Calculated properties

Q: What does PBE give for trigonal Ga3PAsSb (P3m1, No. 156) (remark: doubtful)?
A: The mean density of states in a window of roughly ±0.2 eV centred on EF is 0.028 states/eV per atom.

Q: What does PBEsol give for monoclinic LiGeTaO5 (C2/c, No. 15) (+2.4% uniaxial strain along [010], other dimensions held)?
A: The E_strain is 3.411 meV per atom and the uniaxial stress (tension positive) is 4.020 GPa.

Q: What does AM05 give for wurtzite CdS?
A: The Hill-averaged shear modulus GH is 16.77 GPa, the Hill-averaged Young's modulus is 45.78 GPa, the single-crystal elastic constant C11 is 81.36 GPa, the single-crystal elastic constant C12 is 48.32 GPa and the single-crystal elastic constant C13 is 40.45 GPa.
In the lab, it shows a shear modulus of 15 GPa, a Young's modulus of 45 GPa, a C11 of 85.8 GPa, a C12 of 58.1 GPa (hexagonal, single crystal, constant electric field) and a C13 of 51 GPa.

Q: What does LDA give for tetragonal Ga2HgS4 (P-42m, No. 111) (remark: doubtful)?
A: The reciprocal of the direction-averaged inverse hole effective mass is 0.882 m₀.

Task: estimate the MACE-MPA-0+D3(BJ) (machine-learned potential) result for orthorhombic TaPb2ScO6 (Pmm2, No. 25).
Answer: frequency of the lowest Γ-point optical mode (negative values denote imaginary frequencies) -75.34 cm-1

Q: What does HSE06 give for tetragonal Cd2Ni3Co3N2 (P4mm, No. 99)?
A: The net magnetic moment μ is 0.47 μB per atom.

Task: estimate the r2SCAN+rVV10 result for monoclinic PtSnS4 (P2/m, No. 10) (+2% biaxial strain in the (100) plane, other dimensions held) (remark: doubtful: it includes the strain energy of another functional's geometry).
Answer: E_strain 9.252 meV per atom

Task: estimate the PBE result for tetragonal VSi2 (I4/mmm, No. 139).
Answer: mean density of states in a window of roughly ±0.2 eV centred on EF 0.412 states/eV per atom and mean magnitude of the group velocity on the Fermi surface 4.957 10⁵ m/s

Q: What does r²SCAN give for tetragonal Al2Ni9Ge (P4/mmm, No. 123) (+0.75% biaxial strain in the (100) plane) (remark: doubtful)?
A: The mean density of states in a window of roughly ±0.4 eV centred on EF is 0.594 states/eV per atom and the spin polarisation near the Fermi level is -45.42 %.

Q: What does revPBE give for Ge3N4 (P31c) (-2.4% biaxial strain in the (0001) plane, other dimensions held)?
A: The calculated band gap Eg is 2.88 eV.

Task: estimate the LAK result for orthorhombic TaSi (Cmmm, No. 65).
Answer: mean density of states in a window of roughly ±0.2 eV centred on EF 0.377 states/eV per atom and mean magnitude of the group velocity on the Fermi surface 8.873 10⁵ m/s

Task: estimate the PBE result for orthorhombic ordered Cd0.6Mg0.2Zn0.2Se0.2Te0.8 (C222, No. 21).
Answer: average volume per atom 33.2 Å³ per atom

Task: estimate the r²SCAN result for high quartz (SiO2) (+1.5% uniaxial strain along [1-100]).
Answer: conduction-band effective mass 0.52 m₀
Experiment gives SiO2 (amorphous) an electron mass of 0.5 m_e (film, tunnelling effective mass, thermally grown thin oxide, Fowler-Nordheim tunnelling).

Task: estimate the WC result for hexagonal ordered Ta0.5Nb0.5N (P-6m2, No. 187) (+3.6% biaxial strain in the (10-10) plane, other dimensions held).
Answer: mean density of states in a window of roughly ±0.2 eV centred on EF 0.198 states/eV per atom and mean magnitude of the group velocity on the Fermi surface 3.917 10⁵ m/s

Task: estimate the PBE result for a two-dimensional structure of WNbS2Se2 (+0.75% biaxial strain in its plane).
Answer: vacuum work function 5.61 eV

Task: estimate the PBE result for tetragonal Cd7Ge (P4/mmm, No. 123).
Answer: frequency of the lowest Γ-point optical mode (negative values denote imaginary frequencies) 43.18 cm-1

Task: estimate the B3LYP result for InGa3O6 (Cm) (-1% biaxial strain in the (010) plane).
Answer: calculated smallest valence-to-conduction band gap at the same k-point 3.775 eV
In experiments on In0.5Ga1.5O3 (alloy, monoclinic beta-Ga2O3 type (dominant), C2/m), the band gap is 4.55 eV (film).

Q: What does r²SCAN give for a sheet of VReSe2S2 (+0.5% uniaxial strain in its plane, at right angles to a shortest lattice vector) (remark: doubtful)?
A: The ionization potential is 5.53 eV.

Task: estimate the PBEsol result for monoclinic TaLa2AsO8 (Cm, No. 8) (-3% biaxial strain in the (001) plane, other dimensions held) (remark: doubtful).
Answer: E_strain 23.40 meV per atom

Task: estimate the PBEsol result for GeSiO4 (P21/c) (-0.75% uniaxial strain along [001]).
Answer: conduction-band effective mass 0.36 m₀

Q: What does PET-OMat-S (machine-learned potential) give for cubic AuSc3N (Pm-3m, No. 221)?
A: The formation energy per atom is -1.18 eV atom⁻¹.

Q: What does PET-MAD-S 1.6 (machine-learned potential) give for tetragonal InPb2SbO6 (P4/mmm, No. 123)?
A: The average volume per atom is 13.8 Å³ per atom.

Task: estimate the PBE result for In3GaSb4 (R3m) (+1.5% uniaxial strain along [0001]).
Answer: average volume per atom 35.2 Å³ per atom

Q: What does PBEsol give for Ruddlesden-Popper Sr2TiO4 (I4/mmm)?
A: The single-crystal elastic constant C33 is 250.2 GPa and the single-crystal elastic constant C44 is 69.67 GPa.